Computed values

Rhodium substituting for silver in chalcopyrite AgInS2 (I-42d) (Rh doping level: 25%) was studied in r2SCAN0, where its computed widest gap near the Fermi level equals 1.764 eV, its computed gap between filled and empty levels equals 1.764 eV, its net spin moment of the cell equals 2 μB and its largest spin moment on one atom equals 1.530 μB. Experimentally, undoped AgInS2 (I-42d) has a band gap of 1.87 eV (300 K).
ordered Ba0.25Sr0.75Po (Pm-3m) was studied in PET-MAD-S 1.6 (machine-learned potential), where its formation energy equals -1.79 eV/atom.